Simulation summary

crystal  space group  theory  remark  highest optical phonon frequency at Γ [1/cm]  measured
MgSnPAs  Cc  DFT-PBEsol  without LO-TO splitting  349  -
SrMg3SnN4  Cm  PET-OMAD-S (machine-learned potential)  without LO-TO splitting  697  -
AlGeP  P3m1  PET-OMAD-S+D3(BJ) (machine-learned potential)  without LO-TO splitting  445  -
ZnV2O6  Amm2  MACE-MPA-0 (machine-learned potential)  without LO-TO splitting  1020  ZnV2O6 (C2/m): highest zone-centre phonon = 914 cm⁻¹ (powder, Raman)
CoPdNi4  P3m1  DFT-PBEsol  without LO-TO splitting  300  -
Sc4C2F3  P-3m1  rVV10  without LO-TO splitting  594  -
V2WSi2  P4/mbm  PET-OMAD-S (machine-learned potential)  without LO-TO splitting  501  -
ZrCo2As2  P4/nmm  MACE-MPA-0 (machine-learned potential)  without LO-TO splitting  320  -
Pt3Au2Cu4  C2/m  EAM (force field)  without LO-TO splitting  213  -
WNi2  P6/mmm  AM05  without LO-TO splitting  343  -
Zr4AuGaN2  P-6m2  DFT-PBEsol  without LO-TO splitting  517  -
Au2Pd3Sn2  C2/m  DFT-PBEsol  without LO-TO splitting  176  -
CoPS (cobalt phosphosulfide)  Pca21  DFT-PBEsol  without LO-TO splitting  473  -
LaMn3Ge2  P63/mmc  PET-OMat-S (machine-learned potential)  without LO-TO splitting  256  -
Zr4FeCu3  P4/mmm  PET-OMat-S (machine-learned potential)  without LO-TO splitting  206  -
Mn5Fe2Ni3  P4/mmm  SevenNet-l3i5 (machine-learned potential)  without LO-TO splitting  280  -
Ca2Ag  I4/mmm  MACE-MPA-0 (machine-learned potential)  without LO-TO splitting  153  -
ZrGe2O6  P-31m  rigid-ion Morse (force field)  without LO-TO splitting  913  -
Ta4NbMo5  P4/mmm  DFT-PBEsol  without LO-TO splitting  255  -
Sc3Ni2Ga  P4/mmm  PET-OMat-S (machine-learned potential)  without LO-TO splitting  258  -
Y3GeTe2  C2/m  PET-OMat-S (machine-learned potential)  without LO-TO splitting  190  -
wolframite-type magnesium molybdate  -  DFT-PBEsol  without LO-TO splitting  886  -
KCaBrI2  P21/m  PET-MAD-S 1.6 (machine-learned potential)  without LO-TO splitting  226  -
CaSn2Te3  P-3m1  MACE-MPA-0 (machine-learned potential)  without LO-TO splitting  179  -